Calculated properties

With PBEsol, we obtain for In2CTe (No. 160) (+0.5% biaxial strain parallel to (0001)) an atomic volume of 25 Å3/atom. Calculations on the barium strontium zirconium oxide BaSrZr2O6 (No. 44) (under 16 GPa) with LDA (remark: doubtful) yield a hole conductivity effective mass (directional harmonic mean) of 7.369 m₀. Experiment gives Rb (Im-3m) a volume of 88.14 Å³/atom (77 K, diffraction). Calculations on Rb (Im-3m) with PBEsol yield an atomic volume of 86 Å3/atom. With PBE, we obtain for Ga3Al3PAs5 (P3m1) a hole conductivity effective mass (directional harmonic mean) of 0.173 m₀. Calculations on the beryllium cadmium oxide Be3CdO4 (No. 38) with MACE-MPA-0 (machine-learned potential) yield an atomic volume of 10 Å3/atom. Calculations on NbTa3Si4 (Pmmm) with r²SCAN (remark: doubtful) yield a maximum first-shell Ta–neighbour separation r_max of 3.219 Å. Calculations on the tungsten molybdenum oxide WMoO6 (No. 35) with PBE yield a formation enthalpy of -2.1 eV/atom. Experimentally, unstrained HfTe2 (octahedral coordination, P-3m1) has a = 3.949, c = 6.651 Å. Calculations on HfTe2 (P-3m1) (-1% biaxial strain in the (0001) plane) with PBE+D3(BJ) yield a cell length a of 3.850 Å, a c-axis length of 6.599 Å, a calculated density of 8.504 g/cm³, a ⟨dNN⟩ of 2.866 Å, a minimum first-shell distance around Te of 2.866 Å and a maximum first-shell Te–neighbour separation r_max of 2.866 Å.